Computed values

Within SevenNet-l3i5 (machine-learned potential), HgPbO3 (R32) is found to have an atomic volume of 15.3 Å^3/atom.
Ni2MnGa (Fm-3m) (+1% biaxial strain in the (001) plane) was studied in GGA-PBEsol, where its atomic volume equals 11.7 Å^3/atom.
Within PBE+D3(BJ), Y4S3Te3 (R3m) is found to have an atomic volume of 27.8 Å^3/atom.
Within PBE+D3(BJ), Al3PAs2 (#156) is found to have an atomic volume of 21.9 Å^3/atom.
Within GGA-PBEsol, umangite (Cu3Se2) is found to have an atomic volume of 16.7 Å^3/atom. In the lab, Cu3Se2 (P-421m) shows a volume of 17.56 Å³/atom (diffraction).
ordered Mg0.5Zn0.5SiO3 (#146) was studied in MACE-MPA-0+D3(BJ) (machine-learned potential), where its atomic volume equals 9.0 Å^3/atom.
ordered Hf0.5Zr1.5CN (#8) (-1.5% biaxial strain in the (001) plane) was studied in DFT-LDA, where its atomic volume equals 11.7 Å^3/atom.
ordered Cd0.5Zn0.5S0.5Se0.5 (#25) was studied in GGA-PBEsol, where its atomic volume equals 23.4 Å^3/atom.
Within MACE-MPA-0 (machine-learned potential), Fe3Co2Ni (P2/m) (+2% biaxial strain in the (100) plane) is found to have an atomic volume of 12.0 Å^3/atom.
FeZnPBr (#6) (+0.8% biaxial strain in the (100) plane) was studied in GGA-PBE, where its atomic volume equals 18.9 Å^3/atom.
Within GGA-PBE, NiAgAl3 (P3m1) (+2.4% biaxial strain in the (0001) plane) is found to have an atomic volume of 16.5 Å^3/atom.
Within PET-OMat-S (machine-learned potential), monoclinic Nb6C5 (#12) (-1.2% uniaxial strain along [100]) is found to have an atomic volume of 12.4 Å^3/atom. Experimentally, unstrained Nb6C5 (C2/m) has a volume of 12.00 Å³/atom (diffraction).
Within GGA-PBE, Rb2NaFeF6 (#225) is found to have an atomic volume of 16.0 Å^3/atom. Experiment gives it a volume of 15.15 Å³/atom (293 K, diffraction).
MgCl2 (#136) was studied in MACE-MPA-0 (machine-learned potential), where its atomic volume equals 22.5 Å^3/atom. Experimentally, MgCl2 (P-3m1) has a volume of 22.68 Å³/atom (diffraction).
ScZn2Ge (#123) was studied in GGA-PBEsol, where its atomic volume equals 16.0 Å^3/atom.
Sn2GeSiO8 (Cmmm) (-3% uniaxial strain along [010]) was studied in GGA-PBEsol, where its atomic volume equals 10.1 Å^3/atom.
Within EAM (force field), Fe2PtNi (#47) (+1.2% uniaxial strain along [010]) is found to have an atomic volume of 11.8 Å^3/atom.
ordered Zr0.5Ti0.5Si (#47) (at 16 GPa) was studied in GGA-PBEsol, where its atomic volume equals 14.3 Å^3/atom.
Within PET-MAD-S 1.6+D3(BJ) (machine-learned potential), cubic CsPbF3 (#221) is found to have an atomic volume of 22.3 Å^3/atom. As measured, it has a volume of 21.77 Å³/atom (diffraction).
Within vdW-DF-C09, AuAg7InSb (#6) (remark: doubtful) is found to have an atomic volume of 18.8 Å^3/atom.
SrSbBr (#43) was studied in PET-MAD-S 1.6 (machine-learned potential), where its atomic volume equals 35.4 Å^3/atom.
Within DFT-LDA, CsCl-type PdLi (#221) (+2% biaxial strain in the (001) plane) is found to have an atomic volume of 12.3 Å^3/atom. In the lab, unstrained PdLi (Pm-3m) shows a volume of 13.31 Å³/atom (diffraction).
In3PAs2 (#119) was studied in r2SCAN meta-GGA, where its atomic volume equals 27.5 Å^3/atom.
Within PET-OMAD-S (machine-learned potential), GaAlAs2 (P3m1) is found to have an atomic volume of 22.8 Å^3/atom.
CuBiSeCl2 (#63) was studied in PET-MAD-S 1.6+D3(BJ) (machine-learned potential), where its atomic volume equals 22.4 Å^3/atom.
In4SbAs2P (P-42m) was studied in GFN1-xTB (tight binding), where its atomic volume equals 29.2 Å^3/atom.
Within PET-OMat-S (machine-learned potential), AgCdSb (#216) is found to have an atomic volume of 24.8 Å^3/atom.
Within CHGNet 0.3.0 (machine-learned potential), ordered Hf0.5Zr0.5O2 (#115) (at 8 GPa) is found to have an atomic volume of 11.0 Å^3/atom.
LiBiHf2O6 (#123) was studied in PET-OMAD-S (machine-learned potential), where its atomic volume equals 13.3 Å^3/atom.
Within MACE-MPA-0 (machine-learned potential), Zr3S (#167) is found to have an atomic volume of 21.6 Å^3/atom.
Within r2SCAN meta-GGA, ordered InAl0.5Ga0.5S3 (#1) is found to have an atomic volume of 24.5 Å^3/atom.
In2S3 (R-3m) was studied in PET-OMat-S+D3(BJ) (machine-learned potential), where its atomic volume equals 22.1 Å^3/atom. Experiment gives In2S3 (R-3c) a volume of 21.83 Å³/atom (diffraction).